Computed values

PET-OMat-S (machine-learned potential) predicts that inverse Heusler Fe2CoSi [F-43m] (+3% biaxial strain in the (001) plane) has an energy relative to the unstrained cell of 16.77 meV/atom and a mean in-plane stress, positive in tension of 7.980 GPa.

DFT (PBEsol) predicts that the Ta-Rh compound TaRh [P21/m] has a lowest optical phonon at the zone centre (negative if imaginary) of 78.06 cm⁻¹.

DFT (PBEsol) predicts that Ga2SSe2 [C2/m] (on the lattice of Sc2SSe2) has a mean electron effective mass of 0.39 electron masses.

HSE06 hybrid DFT gives the ruthenium iridium nickel silicide RuIrNi4Si6 [Pmm2] a volume of 11.9 Å³ per atom.

PET-OMat-S (machine-learned potential) gives the scandium chromium carbide ScCrC2 [P4/nmm] a volume of 10.5 Å³ per atom.

r²SCAN+D4 gives C8H6O2 [P21/c] (remark: doubtful) a hole mass (harmonic mean over directions) of 4.556 m_e.

HSE06 hybrid DFT gives Rb2TeAt6 [I4/m] a theoretical smallest direct gap of 1.944 eV and a hole mass (harmonic mean over directions) of 0.776 m_e.

DFT (PBEsol) predicts that the silver indium fluoride Ag5InF8 [C2/m] has a formation energy of -1.29 eV per atom.

r2SCAN meta-GGA gives the strontium calcium tin silicide Sr6Ca6SnSi5 [P-6] (biaxially strained by +0.75% in the (0001) plane) a lattice constant a of 8.210 Å, a lattice constant c of 9.725 Å, a density of 2.999 g/cm³, a mean distance to the nearest neighbour of 3.211 Å, a shortest distance from Sn to its first shell of neighbours of 3.210 Å and a longest distance from Sn to its first shell of neighbours of 3.502 Å.

r²SCAN+rVV10 predicts that Mo3B2 [P4/mbm] has a density of states within about 0.2 eV of the Fermi level of 0.462 states/eV per atom.

HSE12 predicts that Fe3Cu4 [R3] has a theoretical band gap of 0.00 eV.

PET-MAD-S 1.6 (machine-learned potential) predicts that Cu4In4Se7S [Imm2] has a volume of 24.1 Å³ per atom.

PET-OMat-S (machine-learned potential) predicts that Pd2Ni2In2BiSb [Pm] has a formation energy of -0.24 eV per atom.

PET-OMAD-S (machine-learned potential) predicts that the Ta-Zn compound Ta7Zn6 [R-3m] has a bulk modulus of 175 GPa.

HSE06+D3(BJ) predicts that VW3S7Te [P3m1] has a net magnetic moment of 0.08 μB per atom.

PBEsol+DMFT gives the calcium vanadium oxide CaV3O8 [P21/m] a largest lasting moment of a d shell in the paramagnet of 0.922 μB and a largest instantaneous moment of a d shell of 1.593 μB.

r2SCAN meta-GGA gives the calcium zinc antimonide CaZnSb2 [I4/mmm] a formation energy of -0.60 eV per atom.

r2SCAN meta-GGA gives the calcium chromium oxide CaCr7O12 [Im-3] a net magnetic moment of 1.00 μB per atom.

r2SCAN meta-GGA predicts that LuSbO4 [I41/a] has a volume of 12.1 Å³ per atom.

DFT (PBEsol) gives the Mg-Sc-Ti compound Mg2Sc2Ti [I4/mmm] a formation energy of -0.01 eV per atom.

SOGGA11 predicts that Ba2RhZnSe6 [Fm-3m] (remark: doubtful) has a volume of 25.1 Å³ per atom.

r2SCAN meta-GGA gives the Sr-Ag-Zn compound SrAg4Zn [P-6m2] (biaxially strained by +1% in the (0001) plane) an energy relative to the unstrained cell of 1.319 meV/atom and a mean in-plane stress, positive in tension of 1.042 GPa.

rev-vdW-DF2 predicts that CrPTe3 [C2/m] (ε_biax = +2% in the (001) plane, all other strains zero) has a mean distance to the nearest neighbour of 2.589 Å, a shortest distance from Cr to its first shell of neighbours of 2.730 Å and a longest distance from Cr to its first shell of neighbours of 2.738 Å.

PET-OMat-S (machine-learned potential) gives In2Ga3AsSb4 [R3m] a formation energy of -0.14 eV per atom.

r2SCAN meta-GGA predicts that the titanium molybdenum silicide Ti5MoSi2 [P-4m2] has a reflectance at 589 nm of 58.07 %, a refractive index at 589 nm of 3.057, an extinction coefficient at 589 nm of 3.564, a refractive index at 193 nm of 1.733 and an extinction coefficient at 193 nm of 2.097.

HSE06 hybrid DFT predicts that Ta2NbVO10 [Cm] has a theoretical smallest direct gap of 2.506 eV.

DFT (PBEsol) gives GaTeS [P21/c] a volume of 23.5 Å³ per atom.

optB86b-vdW gives TiGeO4 [I-4] a volume of 19.2 Å³ per atom.

DFT (PBEsol) gives the lithium titanium nitride Li2TiN2 [P-3m1] a formation energy of -1.16 eV per atom.

MACE-MPA-0 (machine-learned potential) gives the Ag-Co-Al compound Ag2CoAl3 [P4/mmm] a shear modulus (Hill average) of 36.79 GPa, a Young's modulus (Hill average) of 99.07 GPa, an elastic constant C11 of 168.5 GPa, an elastic constant C12 of 77.01 GPa, an elastic constant C13 of 90.66 GPa and an elastic constant C33 of 122.6 GPa.

SG4 gives orthorhombic perovskite MgGeO3 a volume of 9.2 Å³ per atom. Measurements on MgGeO3 (C2/c) find a volume of 10.88 Å³/atom (293 K, diffraction).

PBEsol+DMFT predicts that the zirconium vanadium sulfide ZrVS2 [Pmma] has a largest lasting moment of a d shell in the paramagnet of 1.799 μB, a largest instantaneous moment of a d shell of 2.482 μB and a mass enhancement of the quasiparticles of 3.208.